Calculated properties

CaC$_2$ (calcium acetylide) in I4/mmm, No. 139 by DFT-r2SCAN => mean atomic volume 15.9 A^3/atom [measured: CaC2 (P-1): volume = 16.32 Å³/atom (diffraction)]
scandium indium gallium oxide (ScInGa$_2$O$_6$) in R3, No. 146 by DFT-PBEsol => mean atomic volume 10.9 A^3/atom
In$_2$NP in P3m1, No. 156 by PET-OMAD-S (machine-learned potential) => mean atomic volume 20.2 A^3/atom
thortveitite (scandium pyrosilicate) by SevenNet-l3i5 (machine-learned potential) => mean atomic volume 11.8 A^3/atom [measured: volume = 11.47 Å³/atom (diffraction)]
indium aluminum gallium nitride (In$_2$AlGaN$_4$) in Pm, No. 6 by DFT (LDA) => mean atomic volume 12.8 A^3/atom
calcium cobalt sulfide (CaCo$_2$S$_4$) in Fd-3m, No. 227 by PET-OMat-S (machine-learned potential) => mean atomic volume 18.5 A^3/atom
GeZrO4 in Cmmm by PET-OMAD-S (machine-learned potential) => mean atomic volume 11.1 A^3/atom [measured: GeZrO4 (I41/a): volume = 10.41 Å³/atom (diffraction)]
CoRuSi4 in P4/mmm by MACE-MPA-0 (machine-learned potential) => mean atomic volume 13.9 A^3/atom
barium calcium lead oxide (BaCa$_2$PbO) in P4/mmm, No. 123 by DFT-PBE => mean atomic volume 27.3 A^3/atom
monoclinic silver(I) carbonate by SevenNet-0 (machine-learned potential) => mean atomic volume 13.5 A^3/atom [measured: volume = 12.57 Å³/atom (diffraction)]
MgCd2SeTe2 in Cm by PET-OMAD-S (machine-learned potential) => mean atomic volume 31.7 A^3/atom
tetragonal silicon(IV) sulfide by DFT-r2SCAN => mean atomic volume 22.4 A^3/atom [measured: volume = 21.34 Å³/atom (diffraction)]
Ir$_3$Pt intermetallic in Pm-3m, No. 221 by DFT-PBE => mean atomic volume 14.8 A^3/atom
PbSiGe$_{10}$ in P1, No. 1 by RPBE => mean atomic volume 23.1 A^3/atom
ilmenite-type zinc tin trioxide in R-3, No. 148 by DFT-PBEsol => mean atomic volume 11.5 A^3/atom
cesium rubidium oxide (Cs$_3$RbO$_2$) in R-3m, No. 166 by DFT (LDA) => mean atomic volume 29.8 A^3/atom